Simulation summary

At the SevenNet-l3i5 (machine-learned potential) level, Al2AsSb (space group P-4m2, no. 115) (ε_biax = +2% in the (001) plane) (remark: without LO-TO splitting) shows an ω_max(Γ) of 318 cm⁻¹. According to PET-OMAD-S (machine-learned potential), Bi2O8SbV (space group I-4, no. 82) (remark: without LO-TO splitting) has an ω_max(Γ) of 757 cm⁻¹. At the GGA-PBEsol level, Cu3Sn (space group P63/mmc) (-1.5% uniaxial strain along [1-100]) (remark: doubtful: the k-mesh, or the interpolation on it, may be too coarse; without LO-TO splitting) shows an ω_max(Γ) of 228 cm⁻¹. According to GGA-PBEsol, TiMoN2 (titanium molybdenum nitride) (space group C2/m, no. 12) (remark: without LO-TO splitting) has an ω_max(Γ) of 642 cm⁻¹. According to PET-MAD-S 1.6 (machine-learned potential), CsLuF4 (cesium lutetium fluoride) (space group R-3m, no. 166) (remark: without LO-TO splitting) has an ω_max(Γ) of 479 cm⁻¹. At the SevenNet-0 (machine-learned potential) level, BaMgFeH6 (barium magnesium iron hydride) (space group F-43m, no. 216) (remark: without LO-TO splitting) shows an ω_max(Γ) of 1719 cm⁻¹. According to GGA-PBE, TiMo2N3 (titanium molybdenum nitride) (space group P63/mmc, no. 194) (remark: without LO-TO splitting) has an ω_max(Γ) of 595 cm⁻¹. At the MACE-MPA-0 (machine-learned potential) level, BaAl2TiO6 (space group P4/mmm) (remark: without LO-TO splitting) shows an ω_max(Γ) of 895 cm⁻¹. According to GGA-PBEsol, ZrGeO4 (space group Cmmm) (remark: without LO-TO splitting) has an ω_max(Γ) of 781 cm⁻¹. As measured, ZrGeO4 (I41/a) has a highest zone-centre phonon of 802 cm⁻¹ (powder, Raman spectroscopy). At the GGA-PBE level, WGeSi (space group I4mm) (+1.5% biaxial strain in the (001) plane, other dimensions held) (remark: without LO-TO splitting) shows an ω_max(Γ) of 350 cm⁻¹. At the PET-MAD-S 1.6 (machine-learned potential) level, SrSnNCl (space group R3m) (remark: without LO-TO splitting) shows an ω_max(Γ) of 465 cm⁻¹. At the GGA-PBEsol level, Ge2S3Sn (space group I4/mmm, no. 139) (lattice parameters set to SnGe2Se3 values) (remark: without LO-TO splitting) shows an ω_max(Γ) of 207 cm⁻¹.